Compound, Space group, Case, experimental value, Theory, Remark, Result
L10 CoPt, #123, biaxially strained by -2.25% in the (001) plane, unstrained CoPt (P4/mmm): volume = 13.34 Å³/atom (diffraction), PBEsol, -, volume 12.6 Å³ per atom
rhombohedral In₂Ga₄AlP₇, #160, -, -, PBEsol, -, calculated smallest direct gap 1.075 eV
rambergite (MnS), -, P = 1.5 GPa, -, BLYP, not the ground state, calculated band gap 0.00 eV
tetragonal TiNiCo₂, #123, P = 2.5 GPa, -, SCAN, doubtful, net magnetic moment 0.47 μB per atom